Calculated properties

compound; symmetry; system; experimental value; functional; remark; result
CaY8PtTe8; R-3; -; -; r2SCAN+rVV10; -; formation energy from the elements -1.61 eV per atom
SrMoO3; C2/m; -; -; r2SCAN+U; -; computed band gap 0.83 eV
LiNi2H3; I4/mmm; -; -; r2SCAN; -; mean atomic volume 6.3 Å³/atom
Lu3Bi5O12; I-43m; -; -; r2SCAN; -; "D_calc 9.09 g cm⁻³; E_compound − E_competing phases 6 meV per atom; cohesive energy per atom 5.17 eV per atom"
Ga2S3; P321; -; Ga2S3 (Cc): formation enthalpy = -516 kJ/mol (298 K, thermochemical tables); vdW-DF3-opt2; -; formation energy from the elements -0.64 eV per atom
Sr2La2As3; R-3m; -; -; r2SCAN+rVV10; -; formation energy from the elements -1.48 eV per atom
ZnFeCr4O8; F222; -; -; r2SCAN+U; the magnetic order is undecided; net spin moment 0.00 Bohr magnetons per atom
orthorhombic Ni3Sn2(001) surface; -; slab: large; -; RPBE; -; "RPBE adsorption energy of H -0.59 eV; RPBE adsorption energy of Cl -0.83 eV; RPBE adsorption energy of H relative to that of Cl 0.24 eV"
Cs7Pd12S16; Pmm2; -; -; r2SCAN; the magnetic order is undecided; "largest site-resolved magnetic moment 0.07 μ_B; saturation magnetization 0.01 T; magnitude of the spin polarization at the Fermi level 59 %"
LaAsTe(111) surface; Pnma; -; -; r2SCAN+rVV10; -; ionization potential 4.19 eV
CsNi25Sn5Te10; P4/m; -; -; r2SCAN+rVV10; -; "mean surface energy of the equilibrium morphology 0.33 J m-2; percentage of total facet area from the dominant form in the equilibrium morphology 79 %; flatness of the equilibrium crystal shape 6.79; elongation of the equilibrium morphology 1; E_form (5 nm NP) -0.132 eV per atom"
CdBe4Te5; Imm2; -; -; r2SCAN; -; r2SCAN electronic dielectric constant 7.12
TcSi; Pm-3m; -; -; r2SCAN; -; "elastic shear modulus 112 GPa; Young's modulus E 294 GPa"
Sc3Si2; P4/mbm; -; -; r2SCAN; -; "D_calc 3.27 g cm⁻³; E_compound − E_competing phases 54 meV per atom; cohesive energy per atom 5.05 eV per atom; DOS at EF 0.75 per eV per atom"
KV3O8(001) surface; P21/m; -; -; r2SCAN+rVV10; -; surface formation energy 0.30 J m-2
LiZnBe2AlS5; Cmc21; -; -; HSE06; -; computed minimum direct energy gap 4.34 eV
LaCo3Al3; P4/nmm; compare: mixture; -; LDA against the same mixture relaxed again; -; LDA energy relative to the mixture of competing phases 45 meV per atom
La3SbN; Cmcm; -; -; r2SCAN; -; "largest site-resolved magnetic moment 0.12 μ_B; saturation magnetization 0.00 T; magnitude of the spin polarization at the Fermi level 0.00 %"
TiNbAl2(111) surface; Cmmm; -; -; r2SCAN; -; surface formation energy 2.11 J m-2
HfPd3; P63/mmc; (11-20) surface; -; r2SCAN; -; electron work function 4.39 eV
Fe2NiPt; I4/mmm; -; Fe0.5Pt0.25Ni0.25 (alloy, L1_0, P4/mmm): saturation magnetisation = 1.659 T (film); r2SCAN; the magnetic order is undecided; "largest site-resolved magnetic moment 3.11 μ_B; saturation magnetization 1.63 T; magnitude of the spin polarization at the Fermi level 54 %"
Hf2SiN4; Fd-3m; -; -; PBEsol; -; formation energy from the elements -1.33 eV per atom
K4LiFeSi2O8; Pca21; -; -; r2SCAN; -; "D_calc 2.94 g cm⁻³; E_compound − E_competing phases 15 meV per atom; cohesive energy per atom 4.98 eV per atom"
Li3Nb4O12; P1; -; -; r2SCAN+rVV10; -; formation energy from the elements -2.69 eV per atom